1. MnCo3Ga2 (space group No. 164), P = 6 GPa: MACE-MPA-0 (machine-learned potential) volume 12 Å³ per atom
2. YMn2SnSi (space group No. 107), +1% axial strain in the [110] direction: PET-OMat-S (machine-learned potential) volume 18 Å³ per atom
3. NbCoPb (space group No. 189): PBEsol volume 17 Å³ per atom
4. Pb3P2Se6 (space group No. 147), +1% axial strain in the [1-100] direction: HSE06 volume 29 Å³ per atom
5. CdHg3S2Te2 (space group No. 160), -1% axial strain in the [1-100] direction: MS-PBEl volume 31 Å³ per atom
6. HfNiGe (space group No. 129): PBEsol volume 15 Å³ per atom
7. Zr2Mn6B (space group No. 225): PBEsol volume 13 Å³ per atom
8. Ag2CdGeTe3S (space group No. 1), P1-ordered, unlike-pair fraction 67%: PBEsol volume 29 Å³ per atom
9. AgZnBi (space group No. 12), (010) biaxial strain, ε = +1.2%: PET-OMat-S (machine-learned potential) volume 23 Å³ per atom
10. Cd2Hg2ZnSe5 (space group No. 119): Stillinger-Weber (force field) volume 27 Å³ per atom
11. Y2Co2CIn2 (space group C2/m), at 10 GPa: PBEsol volume 17 Å³ per atom
12. Pt2Co5Cu (space group No. 65): PET-OMat-S (machine-learned potential) volume 12 Å³ per atom
13. Ga2As2Se3Te3 (space group No. 10), -0.5% axial strain in the [010] direction: PBEsol volume 24 Å³ per atom
14. VRu5 (space group No. 65): MACE-MPA-0 (machine-learned potential) volume 14 Å³ per atom
15. SbTaO4 (space group Cmc21): r2SCAN volume 14 Å³ per atom [experiment: SbTaO4 (Pnna): volume = 13.37 Å³/atom (diffraction)]
16. C5H13O3P (space group No. 14): rVV10 volume 9 Å³ per atom [experiment: volume = 8.98 Å³/atom (100 K, diffraction)]